Computed values

Calculations on BZrN₂Cl (I-4m2, tetragonal) with LDA yield a lowest optical phonon frequency at Γ (imaginary shown as negative) of 172.8 cm^-1, a one-third of the trace of the high-frequency dielectric tensor of 6.645, an orientationally averaged refractive index in the long-wavelength limit of 2.578 and a birefringence Δn (n_e − n_o) of 0.029.

Calculations on Sc3GaAs4 (P3m1) with MACE-MPA-0 (machine-learned potential) (remark: doubtful) yield a bulk elastic modulus of 58 GPa.

Calculations on ZrO2 (P42/nmc) with r2SCAN+rVV10 yield a relative energy (fluorite-type polymorph taken as zero) of -25.46 meV/atom.

With r2SCAN, we obtain for Mo₂Nb₄C₃N₃ (P3m1, trigonal) a density of states N(E) averaged over approximately E_F ± 0.4 eV of 0.318 states/eV per atom.

Calculations on Ba2ScTaO6 (Pmm2) (-1.5% uniaxial strain along [100]) with B3LYP yield a calculated band gap of 3.13 eV. Experimentally, unstrained Ba2ScTaO6 (Fm-3m) has a band gap of 4.66 eV (powder, diffuse reflectance).

With PBE, we obtain for Si₂GeO₆ (C2, monoclinic) (+3% biaxial strain in the (001) plane) a lattice parameter along the a axis of 9.067 Å, a lattice parameter b of 5.148 Å, a c lattice constant of 5.508 Å, a calculated density of 2.904 g/cm^3, an average nearest-neighbor distance ⟨d_NN⟩ of 1.647 Å and a smallest first-neighbour distance of silicon of 1.629 Å.

With PBEsol, we obtain for Ba₄Zr₃SnO₁₂ (P4/mmm, tetragonal) (-1% biaxial strain in the (001) plane) a (001) out-of-plane strain of 0.551 %.

Calculations on HfZr2Ga (Fm-3m) with PET-OMat-S (machine-learned potential) yield a formation energy from the elements of -0.09 eV per atom.

With PET-OMat-S+D3(BJ) (machine-learned potential), we obtain for ordered W₀.₂₅Mo₀.₇₅S₂ (Imm2, orthorhombic) an average volume per atom of 17.5 A^3/atom.

With LDA, we obtain for ordered Sn₀.₂₅Si₀.₇₅O₂ (P3, trigonal) a formation energy from the elements of -2.72 eV per atom.

With PBE+D3(BJ), we obtain for GeSi₅C₅Sn (Pm, monoclinic) (+2% biaxial strain in the (001) plane) a density of states N(E) averaged over approximately E_F ± 0.4 eV of 0.099 states/eV per atom, an elastic strain energy of 10.12 meV/atom and a half-trace of the in-plane stress tensor (compression negative) of 6.486 GPa.

Calculations on InGa2AlO6 (R3) (+2.4% biaxial strain in the (0001) plane) with PBEsol yield an average volume per atom of 10.5 A^3/atom.